We ran PBEsol on a P_Se center in milotaite (PdSbSe) (1 out of 8) and found that its electronic DOS in a window of about ±0.4 eV centered on the Fermi energy is 0.405 states/eV per atom.
We ran r2SCAN on BaIn₄ (I4/mmm) and found that its electronic DOS in a window of about ±0.4 eV centered on the Fermi energy is 0.261 states/eV per atom.
When α-molybdenum diboride(112̄0) (P6/mmm) (d_slab = 7.6 Å) is calculated with PET-MAD-S 1.6 (machine-learned potential), the surface energy γ is 2.04 J m⁻².
We ran LDA on a two-dimensional structure of VFeBr₆ (R3) (1 monolayer) (remark: not the ground state) and found that its work function φ is 5.97 eV.
When the (010) surface of Al2B3P5 (Cm) (3.4 Å film) is calculated with LDA, the ionization potential (IP) is 5.84 eV.
When an Y_Ca center in cubic calcium difluoride (1 out of 8) is calculated with LDA (remark: doubtful: the moment doesn't fit the electron count, so bands are partly filled on this k-mesh), the net spin magnetic moment per cell is 0.521 μB and the largest atomic spin magnetic moment is 0.191 μB.
When CoPd(100) (Pmmn) (d_slab = 7.9 Å) is calculated with PBEsol, the surface energy γ is 2.13 J m⁻².
We ran PET-MAD-S 1.6 (machine-learned potential) on Ge₃Sn₃P₅N₃ (P6̄) and found that its C44 is 21.53 GPa and its highest zone-center phonon frequency of the computed cell is 614.8 cm⁻¹.
When the (11-20) surface of MnZnOTe (P3m1) (3.9 Å film) is calculated with LDA+U, the conduction band minimum below the vacuum level is 3.05 eV.
We ran PBEsol on Pd (Fm-3m) (remark: doubtful) and found that its electronic DOS in a window of about ±0.4 eV centered on the Fermi energy is 1.627 states/eV per atom.
When L10 PdAu is calculated with PBE, the crystallographic density D_x is 15.20 g/cc, the mean nearest-neighbour distance is 2.860 Å, the Pd–neighbour distance averaged over the 12 closest atoms is 2.862 Å and the Au–neighbour distance averaged over the 12 closest atoms is 2.862 Å.
When a film with its surfaces parallel to the (100) planes of ordered PtGe₀.₅Si₀.₅ (about 7 Å thick, orientation given in the ordered crystal's axes, with lead in place of the outermost germanium) is calculated with LDA, the theoretical energy band gap is 0.00 eV.
When C substituting for N (site 1 of 3) in HfNb2Mo3N6 (P-6m2) (4.17% C) is calculated with PBE, the electronic DOS in a window of about ±0.4 eV centered on the Fermi energy is 0.415 states/eV per atom.
We ran PBE on Ti₂SO(010) (Imm2) (d_slab = 12.2 Å) (remark: doubtful: the cells may differ in a second way, such as a distortion that only some of them made, so their differences needn't come from the stated change) and found that its work function φ is 3.60 eV.
We ran PBE+D3 on a neutral P_Al center in AlP (aluminium phosphide) (Imm2) (+0.8% biaxial (110) strain, 32-atom supercell, Al-rich conditions) (remark: doubtful: it includes the strain energy of another functional's geometry) and found that its defect formation energy is 4.13 eV.
When TiCrAlC (P3̄m1) is calculated with PBE, the lattice constant a is 2.962 Å, the unit cell dimension c is 13.12 Å, the crystallographic density D_x is 4.626 g/cc, the mean nearest-neighbour distance is 2.193 Å and the minimum interatomic distance is 1.990 Å.
When pyrite-type SiP2 (Pa-3) is calculated with PBEsol, the lattice constant a is 5.699 Å, the crystallographic density D_x is 3.231 g/cc, the mean nearest-neighbour distance is 2.241 Å and the minimum interatomic distance is 2.165 Å. In experiments on SiP2 (Pa-3), a = 5.704 Å (cubic pyrite-type, powder X-ray diffraction).
When the (0001) surface of geikielite (MgTiO3) (R-3) (9.2 Å film) is calculated with PBEsol, the conduction band minimum below the vacuum level is 2.34 eV.
When a neutral v_O center in rutile-type chromium(IV) oxide (24-atom supercell) is calculated with PBEsol, the electronic DOS in a window of about ±0.4 eV centered on the Fermi energy is 0.364 states/eV per atom, the spin polarisation in the vicinity of the Fermi level is 91.42 %, the net spin magnetic moment per cell is 18 μB and the largest atomic spin magnetic moment is 2.312 μB.
We ran LDA on tetragonal tungsten silicide(001) (I4/mmm) (d_slab = 11.7 Å) and found that its work function φ is 4.64 eV. Experimentally, WSi2 (I4/mmm) has a work function of 4.62 eV.
When ordered Si₀.₅Ge₀.₅(100) (C2/m) (12.8 Å layer with hydrogen surface passivation) is calculated with PBEsol, the conduction band minimum below the vacuum level is 3.72 eV.
When a sheet of Ga2TeSe (R3m) (4 layers) is calculated with rVV10 (remark: doubtful), the ionization potential (IP) is 4.46 eV.
When a (100) film of Fe2Co5 (about 8 Å thick ({310} on the underlying cubic axes), with Mn for the outermost Fe) is calculated with PBE, the mean nearest-neighbour distance is 2.402 Å, the thickness d from the bottommost to the topmost atom is 6.981 Å and the distance from a substituted site to the nearest host atom in the film is 2.570 Å.
When a two-dimensional structure of NbMoS₄ (Cm) (3-layer slab) is calculated with revPBE, the work function φ is 5.98 eV.
When a film with its surfaces parallel to the (0001) planes of Rb₃Bi (≈12 Å thick, Rb → K substitution at the outermost Rb sites) is calculated with PBE, the conduction band minimum below the vacuum level is 2.30 eV.
We ran PBEsol on CaMgO4 (P21/c) and found that its static k value is 10.1.
We ran PBE on ordered Mg₀.₅Cd₀.₅GeP₂ (I4̄) and found that its theoretical energy band gap is 1.41 eV.
When NaBiF₆ (sodium hexafluorobismuthate) (Fm3̄m) is calculated with r2SCAN (remark: doubtful), the lattice constant a is 8.508 Å.
We ran PBE on TaSiC₂(112̄0) (P3m1) (d_slab = 6.4 Å) and found that its electronic DOS in a window of about ±0.2 eV centered on the Fermi energy is 0.280 states/eV per atom.
When a two-dimensional structure of WSSe (R3m) (2-layer slab) is calculated with r2SCAN (remark: doubtful), the ionization potential (IP) is 5.81 eV.
When a two-dimensional structure of CrCl₃ (chromium trichloride) is calculated with HSE06, the ionization potential (IP) is 8.39 eV.
We ran HSE06@PBE on scheelite-type lead(II) tungstate(001) (I4₁/a) (d_slab = 6.1 Å) and found that its theoretical energy band gap is 4.93 eV. When bulk PbWO4 (I41/a) is measured, the optical gap is 4.2 eV (room-temperature reflectance maximum).